Computed values

Ca-Pd-In compound Ca₄PdIn in C2/c, (0 0 1) face, 8.4 Å thick film by SOGGA => computed band gap Eg 0.00 eV
palladium selenide Pd₅Se₄ in P2₁/c by vdW-DF2 => computed band gap Eg 0.00 eV
Ag-Cu compound Ag₇Cu in Cmmm, (1 0 0) face, 7.8 Å thick film by LDA => computed band gap Eg 0.00 eV
RuCo2Al, (110) film, about 8 Å thick, with Pt for the outermost Al by r²SCAN => computed band gap Eg 0.00 eV
USeTe in Pnma, (1 1 0) face, 3.7 Å thick film by PBEsol+SOC (remark: doubtful: the gap is so narrow that the bands may be crossed or inverted) => computed band gap Eg 0.04 eV
strontium calcium cadmium phosphide SrCaCdP₂ in Cmc2₁ by HSE => computed band gap Eg 1.82 eV
titanium tin sulfide TiSn₂S₆ in P-31m, ultrathin sheet, 2 monolayers by HSE06+D3 => computed band gap Eg 1.43 eV
Th2S2SeH2 in R-3m, sheet, 1 layer by optB86b-vdW => computed band gap Eg 2.68 eV
Mg-Hf-Ir compound MgHfIr₂ in P4/mmm, (1 1 0) face, 11.4 Å thick film by LDA => computed band gap Eg 0.00 eV
AgAuO3 in Cc by GGA-PBEsol => computed band gap Eg 0.53 eV
Ga-Bi compound Ga₃Bi in P6₃/mmc by r²SCAN (remark: doubtful: it relaxed to a cell whose proportions differ from the given one's by over 8%) => computed band gap Eg 0.00 eV
CdGeTeO₆ in P312 by mBEEF => computed band gap Eg 2.64 eV
tantalum tin sulfide TaSn₃S₈ in C2/m, ultrathin sheet, 2 monolayers by HSE06+D3(BJ) => computed band gap Eg 0.00 eV
scandium indium sulfide ScIn₃S₆ in P2₁/m by r2SCAN+D3(BJ)-ATM => computed band gap Eg 1.61 eV
Cd₅ZnS₄Se₂ in Pmm2 by GGA-PBEsol => computed band gap Eg 0.82 eV
rubidium lithium rhodium bromide Rb₂LiRhBr₆ in P-3m1, (10-10) face, 12.6 Å thick film by HSE12s+SOC => computed band gap Eg 3.29 eV
Al2SbAs in Cmmm by r²SCAN => computed band gap Eg 1.31 eV
Ba₂HgAsBi in Cmc2₁ by HSE12 => computed band gap Eg 0.30 eV
D022 VAl₃, (1 0 0) face, 5.6 Å thick film by GGA-PBEsol => computed band gap Eg 0.00 eV
Ni2AgIn in P-3m1, (10-10) surface, 5.8 Å film by GGA-PBEsol => computed band gap Eg 0.00 eV
lanthanum nickel germanide LaNiGe₃ in I4mm by HSE => computed band gap Eg 0.00 eV
D1a MoNi₄, (1 0 1) face, 8.9 Å thick film by HISS+SOC => computed band gap Eg 0.00 eV [expt.: bulk MoNi4 (I4/m): band gap = 0 eV (metallic, no gap)]
calcium aluminum nitride Ca₄Al₂N, film with its surfaces parallel to the (110) planes, roughly 8 angstroms thick, using the ordered phase's crystallographic axes by HSE => computed band gap Eg 0.00 eV
Sr₄PoS₃ in Pm-3m by RS-DDH => computed band gap Eg 3.44 eV
ScAsTe in P4/nmm, (1 0 0) face, 7.8 Å thick film by HSE12s+SOC => computed band gap Eg 0.00 eV
Mo-Al-Cu compound MoAl₃Cu₂ in Imm2 by HISS => computed band gap Eg 0.00 eV
ordered MoS₀.₅Te₁.₅ in Pmn2₁, ultrathin sheet, 1-layer by GW (G₀W₀@HSE06) => computed band gap Eg 1.98 eV
MgCuAs in P63mc, (10-10) surface, 17.7 Å film by HSEsol => computed band gap Eg 0.00 eV
HfPtSe₂Te₂ in Cm, ultrathin sheet, 1-layer by LDA => computed band gap Eg 0.15 eV
InAl₃BP₅ in Cm by r²SCAN => computed band gap Eg 0.55 eV
niobium tungsten nickel germanide NbW₃Ni₄Ge₄ in Pm by r2SCAN+rVV10 => computed band gap Eg 0.00 eV
beta-RbCrCl₃ in C2/m, (1 1 0) face, 12.0 Å thick film by r2SCAN+rVV10 (remark: not the ground state; doubtful: the cells may differ in a second way, such as a distortion that only some of them made, so their differences needn't come from the stated change) => computed band gap Eg 1.13 eV